According to DFT (PBEsol), SnAl₂BaO₆ (space group P4/mmm, #123) (with the lattice vectors of BaTi₂SnO₆) has a reflectivity at 589 nm of 8.677 %, a n at 589 nm of 1.653, a k at 589 nm of 0.449, a n at 193 nm of 2.037 and a k at 193 nm of 1.104. According to DFT (PBEsol), CdSn₃S₄ (space group P4̄3m, #215) (remark: without LO-TO splitting) has a top zone-centre optical mode of 250 cm⁻¹. According to BEEF-vdW, RuCr (space group Pm3̄m, #221) has a volume per atom of 13 Å^3/atom. According to DFT (PBEsol), SnMnSr (space group P4/nmm, #129) (at 1.5 GPa) has a volume per atom of 25 Å^3/atom. Experiment gives SnMnSr (P4/nmm) at ambient pressure a volume of 27.89 Å³/atom (diffraction). According to DFT-LDA, MnRb₂CsO₄ (space group I4̄2m, #121) (at 1 GPa) has a magnetic moment of 0.2 μB per atom. At the r²SCAN+rVV10 level, PdGeS2Te (space group C2/m) shows a lattice parameter a of 14.73 Å, a cell parameter along the b axis of 3.572 Å, a c-axis length of 9.662 Å, a density of 5.085 g/cm3, an average distance from each atom to its closest neighbor of 2.329 Å and a cell angle beta (conventional cell) of 107.7 degrees. According to SevenNet-0+D3(BJ) (machine-learned potential), H₄GeNBr₃ (space group R3, #146) has a bulk modulus of 13 GPa. At the DFT-LDA level, HfCaNa₂Te₄ (space group P2/m, #10) (under biaxial strain of +2% in the (010) plane) (remark: doubtful: the gap is so narrow that the bands may be crossed or inverted) shows a calculated smallest direct gap of 0.119 eV.